Computed values

crystal	space group	system	functional	remark	result	experimental value
InGaO3	R3c	-	PBEsol	-	ΔH$_{f}$ -1.79 eV/atom	-
O$_{8}$ScTa$_{2}$Y	P2, No. 3	[100] axis strained uniaxially by -1.5%	MACE-MPA-0 (machine-learned potential)	-	volume per atom 12.6 Å^3/atom	-
N$_{8}$Si$_{3}$Zr$_{3}$	C2, No. 5	-	HSE06@PBE	-	theoretical direct band gap 2.858 eV	-
4H-Si	P63/mmc	+2% biaxial strain in the (11-20) plane	PBE	-	harmonic average of the effective mass of holes over crystal directions 0.265 mₑ; ΔE vs. the undeformed cell 9.985 meV atom⁻¹; half-trace of the in-plane stress tensor (compression negative) 3.883 GPa	unstrained Si (Fd-3m): hole mass 0.49 m_e (300 K)
CCrHfN	Cm, No. 8	-	WC	doubtful: it includes the strain energy of another functional's geometry	ΔH$_{f}$ -0.81 eV/atom	-
BeLaOSb	P4/nmm, No. 129	-	B3LYP	-	theoretical direct band gap 1.650 eV	-
β-Bi$_{2}$Pd	-	-3.6% [110] uniaxial strain, lateral dimensions fixed	LDA	without LO-TO splitting	highest Γ-point phonon frequency 119 cm-1	-
GeSb2Te4	-	sheet, -0.75% biaxial strain in its plane	PBE	doubtful	electron affinity χ 4.12 eV	-
r-BN	R3m	-	LDA	-	volume per atom 8.7 Å^3/atom	BN (F-43m): volume 5.91 Å³/atom (diffraction)
Cd$_{5}$S$_{7}$SeZn$_{3}$	R3m, No. 160	-	PBE+D3	-	theoretical E$_{g}$ 1.13 eV	-
LiO$_{6}$Os$_{2}$Rb$_{2}$	R$\bar{3}$, No. 148	-	rSCAN	-	net spin moment 0.10 Bohr magnetons per atom	-
B$_{4}$Fe$_{2}$MnPt	Pm, No. 6	-	PBEsol	-	average Mn-site bond length (7 nearest neighbors) 2.155 Å	-